1. α-lithium iron(II) phosphate, -3% (001) biaxial strain: LDA+U (remark: not the ground state) largest spin moment on one atom 3.637 μB [experimental value: unstrained LiFePO4 (olivine, orthorhombic, Pnma): ordered moment = 4.09 μB (for Fe, quoted from earlier work)]
2. HCrO₂ (space group Cmcm, no. 63): PBE+U largest spin moment on one atom 2.903 μB
3. Co₂IrNiAs₂ (space group P-62m, no. 189), -1% (0001) biaxial strain: PBE largest spin moment on one atom 0.528 μB, energy relative to the unstrained cell 1.141 meV/atom, mean in-plane stress, positive in tension -1.114 GPa
4. ZnSbCoO₄ (space group P4₃22, no. 95): r2SCAN largest spin moment on one atom 2.590 μB
5. SrAsFeSnO₆ (space group R3, no. 146): PBE largest spin moment on one atom 3.938 μB
6. CuCoNiO₄ (space group Pnma, no. 62): r2SCAN largest spin moment on one atom 2.910 μB
7. LiVCl₄ (space group I4₁md, no. 109): r2SCAN largest spin moment on one atom 1.870 μB
8. Sr₂MgReO₆ (space group Fm-3m, no. 225): PBE (remark: doubtful) largest spin moment on one atom 0.735 μB